Calculated properties

LiAg$_{3}$O$_{4}$ (#2), temperature: 300; DFT (r2SCAN) (remark: without scattering by electrons; metallic, and in good metals electrons carry most of the heat; the lattice part leaves out scattering by electrons, so may be too high); lattice thermal conductivity along the most conductive direction at 300 K (BTE, r2SCAN) 7.44 W/mK; isotopically pure average lattice thermal conductivity at 300 K (r2SCAN, BTE) 6.25 W/mK; lattice thermal conductivity κ$_{a}$ at 300 K from r2SCAN BTE calculations 5.12 W/mK; b-axis lattice thermal conductivity at 300 K from the Boltzmann transport equation with r2SCAN 6.74 W/mK; lattice thermal conductivity κ$_{L}$ in the c direction at 300 K from the phonon BTE with the r2SCAN functional 6.92 W/mK
Zn$_{2}$GeTe$_{4}$ (#82), temperature: 300; Boltzmann equation in r²SCAN; average lattice thermal conductivity at 300 K (r2SCAN) 4.78 W/mK; lattice thermal conductivity along the least conductive direction at 300 K (BTE, r2SCAN) 3.75 W/mK; lattice thermal conductivity anisotropy ratio κ$_{max}$/κ$_{min}$ at 300 K (BTE, r2SCAN) 1.41; mean relative spectral width of the phonon modes at 300 K from Boltzmann transport theory at the r²SCAN level 1.00 %; off-diagonal share of the lattice thermal conductivity at 300 K from r2SCAN Boltzmann transport 0.97 %
Co3Al2Si (P-3m1); DFT (r2SCAN); calculated density 6.53 g/cm3; ΔE vs. competing phases 3 meV atom⁻¹; cohesion energy 4.86 eV atom⁻¹; density of states at the Fermi energy 0.32 per eV per atom
Sc$_{3}$GeS$_{2}$ (#71); isotropic Eliashberg theory in r²SCAN; isotropic Eliashberg T$_{c}$ 0.0 K
AlTaO$_{4}$ (#12); strained cells' stresses (r²SCAN); longitudinal elastic constant supplied to AMSET 321 GPa
Pd$_{2}$As (#189); DFT (r2SCAN); calculated energy band gap 0.00 eV; vs experimental value: band gap 0 eV (Fe2P type (C22), a metal, no gap)
InSiS$_{3}$ (#148); optB86b-vdW; volume 21.8 Å³ per atom
ZrTa$_{2}$C$_{3}$ (#164), (10$\bar{1}$2) slab; DFT-PBEsol; surface energy per unit area 1.86 J/m^2
HfZnGa (#187); DFT (r2SCAN); bulk modulus B 128 GPa
SmNiTl (#189), element: Ni; PBEsol, harmonic; Ni RMS thermal displacement per Cartesian direction at 298 K from PBEsol 0.102 angstrom
α-UO$_{3}$ (#164), non-spin-polarized; hybrid DFT (HSE06); formation enthalpy -3.09 eV atom⁻¹; vs experimental value: UO3 (orthorhombic): formation enthalpy -1223.8 kJ/mol (298 K)
Zn$_{3}$Te$_{2}$Se (#44), temperature: 300; DFT (r2SCAN); lattice thermal conductivity along the most conductive direction at 300 K (BTE, r2SCAN) 11.97 W/mK; isotopically pure average lattice thermal conductivity at 300 K (r2SCAN, BTE) 11.92 W/mK; r2SCAN BTE 4ph share of heat-carrying phonon scattering at T = 300 K 14.2 %; cutoff MFP giving half of the total lattice thermal conductivity at 300 K by the BTE with the r2SCAN meta-GGA 120.8 nm; lattice thermal conductivity κ$_{a}$ at 300 K from r2SCAN BTE calculations 11.97 W/mK; b-axis lattice thermal conductivity at 300 K from the Boltzmann transport equation with r2SCAN 11.17 W/mK
half-Heusler ScPtSb (F-43m); DFT (r2SCAN); magnetic moment per atom 0.00 μB per atom
pseudowollastonite-type SrGeO$_{3}$; Boltzmann equation in r²SCAN; off-diagonal share of the lattice thermal conductivity at 300 K from r2SCAN Boltzmann transport 17.56 %; lattice thermal conductivity anisotropy ratio κ$_{max}$/κ$_{min}$ at 300 K (BTE, r2SCAN) 1.47; lattice thermal conductivity along the least conductive direction at 300 K (BTE, r2SCAN) 1.90 W/mK; mean relative spectral width of the phonon modes at 300 K from Boltzmann transport theory at the r²SCAN level 3.89 %; average lattice thermal conductivity at 300 K (r2SCAN) 2.21 W/mK
half-Heusler ZrNiSn (F-43m); DFT (r2SCAN); formation enthalpy -0.75 eV atom⁻¹
LaAsP$_{4}$ (#11), (110) slab; DFT (r2SCAN); surface energy per unit area 0.67 J/m^2
HfGeS (#129), (001) slab; DFT (r2SCAN); surface energy per unit area 0.51 J/m^2
Al6C3N2 (R-3m); r²SCAN+rVV10; volume 11.2 Å³ per atom; vs experimental value: volume 11.08 Å³/atom (diffraction)
Sr3Ac2Ge4 (P21/c); hybrid DFT (HSE06); calculated smallest direct band-gap energy E$_{g}$,dir 0.80 eV
Rb$_{2}$Ce$_{3}$O$_{6}$ (#12); DFT (r2SCAN); calculated density 5.07 g/cm3; ΔE vs. competing phases 18 meV atom⁻¹; cohesion energy 5.84 eV atom⁻¹; density of states at the Fermi energy 0.98 per eV per atom
Ti$_{3}$AlN (#221); DFT (r2SCAN); ⟨ε$_{2}$^inter⟩ (λ = 800–2500 nm) 27.3; ⟨σ$_{abs}$⟩/V over the 700–1350 nm band for a small sphere in H₂O 6.2 μm² per μm³; ⟨σ$_{abs}$⟩/V over the 400–700 nm band for a small sphere in H₂O 11.7 μm² per μm³
NiGeO2 (P1); r²SCAN+U; frequency of the lowest Γ-point optical mode 86 1/cm
eta-Fe$_{2}$C; G0W0 from PBEsol; τ$_{e}$ at 2 eV (G₀W₀, PBEsol starting point) 3.9 fs; inelastic mean free path λ for electrons at 2 eV from one-shot GW with a PBEsol starting point 1.3 nm; inelastic mean free path λ for electrons at 5 eV from one-shot GW with a PBEsol starting point 0.8 nm; PBEsol+G0W0 quasiparticle lifetime of holes 2 eV below the Fermi level 2.7 fs; hot-hole inelastic scattering length at 2 eV by G0W0 starting from PBEsol 0.5 nm; majority-to-minority electron IMFP ratio λ↑/λ↓ at 2 eV from G₀W₀ with a PBEsol starting point 3.4
YPd$_{2}$Ge (#62); DFT (r2SCAN); highest zone-centre vibrational wavenumber excluding the longitudinal-optical (LO) shift 245 1/cm; frequency of the lowest-lying optical mode 52 1/cm; frequency of Y vibrating in phase with its periodic images 134.3 1/cm
Mg$_{3}$Ag$_{4}$ (#139); DFT (r2SCAN); volume 17.8 Å³ per atom
Rb$_{2}$NdP$_{5}$O$_{15}$ (#9); DFT (r2SCAN); volume 14.5 Å³ per atom
rutile-type RuO$_{2}$; DFT (r2SCAN); largest site-resolved magnetic moment 0.75 μ_B; magnetic polarization J 0.00 T; magnitude of the spin polarisation P at the Fermi energy 0.00 %; energy change from FM to the most stable non-FM ordering -30 meV per magnetic atom
LiNb$_{2}$O$_{5}$ (#9), (11$\bar{1}$) slab; DFT (r2SCAN); surface energy per unit area 0.79 J/m^2
orthorhombic CaHfO$_{3}$; hybrid DFT (HSE06); calculated energy band gap 6.17 eV
AsSe$_{2}$ (#5); DFT (r2SCAN); calculated density 4.45 g/cm3; ΔE vs. competing phases 13 meV atom⁻¹; cohesion energy 2.74 eV atom⁻¹
Ta$_{5}$B$_{6}$ (#65); r²SCAN+rVV10; modulus of elasticity in shear 233 GPa; Young's modulus of elasticity 558 GPa
Gd3CuO6 (P-1), temperature: 300; DFT (r2SCAN) (remark: without scattering by spins); lattice thermal conductivity along the most conductive direction at 300 K (BTE, r2SCAN) 3.65 W/mK; isotopically pure average lattice thermal conductivity at 300 K (r2SCAN, BTE) 3.31 W/mK; lattice thermal conductivity κ$_{a}$ at 300 K from r2SCAN BTE calculations 3.61 W/mK; b-axis lattice thermal conductivity at 300 K from the Boltzmann transport equation with r2SCAN 3.50 W/mK; lattice thermal conductivity κ$_{L}$ in the c direction at 300 K from the phonon BTE with the r2SCAN functional 2.82 W/mK